Experimentally, BaO (Fm-3m) has a Poisson's ratio of 0.297 (isotropic average of measured elastic constants) and a Debye temperature of 320 K. Experimentally, BaO (rock salt, Fm-3m) has a longitudinal speed of sound of 4.489 km/s (280 K, adiabatic, Hill average of single-crystal constants, ultrasonic pulse) and a transverse speed of sound of 2.43 km/s (polycrystal). At the BEEF-vdW level, NiAs-type BaO shows an elastic stiffness constant C33 of 159.1 GPa, an elastic stiffness constant C44 of 20.12 GPa, a VRH Poisson's ratio of 0.315, a polycrystalline longitudinal elastic wave velocity vl of 4.128 km/s, a shear sound speed (polycrystalline) of 2.143 km/s and a θD from elastic constants of 257.8 K.
According to HSE, ordered Si0.5Ge0.5 (#186) has an elastic stiffness constant C33 of 198.2 GPa, an elastic stiffness constant C44 of 54.35 GPa, a VRH Poisson's ratio of 0.199, an empirical Vickers hardness estimate of 9.726 GPa, a polycrystalline longitudinal elastic wave velocity vl of 6.604 km/s and a shear sound speed (polycrystalline) of 4.050 km/s.
According to r²SCAN, AlZnCo2Cu2Ti2 (#115) (using the Ti2Ir2Co2ZnAl cell parameters) has an elastic stiffness constant C33 of 169.0 GPa, an elastic stiffness constant C44 of 82.86 GPa, a VRH Poisson's ratio of 0.320, a polycrystalline longitudinal elastic wave velocity vl of 5.507 km/s, a shear sound speed (polycrystalline) of 2.835 km/s and a θD from elastic constants of 398.4 K.
According to r²SCAN, La3Sb2Te (#164) has an elastic stiffness constant C33 of 80.38 GPa, an elastic stiffness constant C44 of 46.27 GPa, a VRH Poisson's ratio of 0.262, a polycrystalline longitudinal elastic wave velocity vl of 3.958 km/s, a shear sound speed (polycrystalline) of 2.248 km/s and a θD from elastic constants of 227.4 K.
According to r²SCAN, B2AsBi (#160) (using the B2AsSb cell parameters) has an elastic stiffness constant C33 of 318.6 GPa, an elastic stiffness constant C44 of 85.33 GPa, a VRH Poisson's ratio of 0.217, a polycrystalline longitudinal elastic wave velocity vl of 5.801 km/s, a shear sound speed (polycrystalline) of 3.488 km/s and a θD from elastic constants of 456.7 K.
According to r²SCAN, Hf2MgB6 (#191) has an elastic stiffness constant C33 of 444.2 GPa, an elastic stiffness constant C44 of 197.5 GPa, a VRH Poisson's ratio of 0.137, a polycrystalline longitudinal elastic wave velocity vl of 7.787 km/s, a shear sound speed (polycrystalline) of 5.050 km/s and a θD from elastic constants of 771.8 K.
According to r²SCAN, Y4La4Ba (#139) (using the BaEu4Y4 cell parameters) has an elastic stiffness constant C33 of 30.79 GPa, an elastic stiffness constant C44 of 23.53 GPa, a VRH Poisson's ratio of 0.280, a polycrystalline longitudinal elastic wave velocity vl of 2.750 km/s, a shear sound speed (polycrystalline) of 1.520 km/s and a θD from elastic constants of 148.9 K.
At the GGA-PBEsol level, Al5CoNi4 (#123) shows an elastic stiffness constant C33 of 216.6 GPa, an elastic stiffness constant C44 of 129.6 GPa, a VRH Poisson's ratio of 0.313, a polycrystalline longitudinal elastic wave velocity vl of 6.745 km/s, a shear sound speed (polycrystalline) of 3.520 km/s and a θD from elastic constants of 517.5 K.
At the r²SCAN level, Al2GeTe (#122) (at p = 4 GPa) shows an elastic stiffness constant C33 of 105.8 GPa, an elastic stiffness constant C44 of 44.39 GPa, a VRH Poisson's ratio of 0.297, a polycrystalline longitudinal elastic wave velocity vl of 5.304 km/s, a shear sound speed (polycrystalline) of 2.848 km/s and a θD from elastic constants of 323.4 K.
According to r²SCAN, Ga3N2As (I-4m2) has an elastic stiffness constant C33 of 172.5 GPa, an elastic stiffness constant C44 of 89.94 GPa, a VRH Poisson's ratio of 0.277, an empirical Vickers hardness estimate of 10.53 GPa, a polycrystalline longitudinal elastic wave velocity vl of 6.176 km/s and a shear sound speed (polycrystalline) of 3.428 km/s.
According to r²SCAN, BiGaCdSe (#160) has an elastic stiffness constant C33 of 89.08 GPa, an elastic stiffness constant C44 of 16.97 GPa, a VRH Poisson's ratio of 0.307, a polycrystalline longitudinal elastic wave velocity vl of 3.390 km/s, a shear sound speed (polycrystalline) of 1.790 km/s and a θD from elastic constants of 190.8 K.
According to GGA-PBEsol, WV4 (#87) has an elastic stiffness constant C33 of 345.8 GPa, an elastic stiffness constant C44 of 38.53 GPa, a VRH Poisson's ratio of 0.384, a polycrystalline longitudinal elastic wave velocity vl of 5.540 km/s, a shear sound speed (polycrystalline) of 2.408 km/s and a θD from elastic constants of 340.1 K.